Computed values

rev-vdW-DF2 run on Bi2Se3 [Imm2] finished: volume per atom = 31 Å^3/atom; vs experimental value: Bi2Se3 (R-3m): volume = 28.38 Å³/atom (diffraction)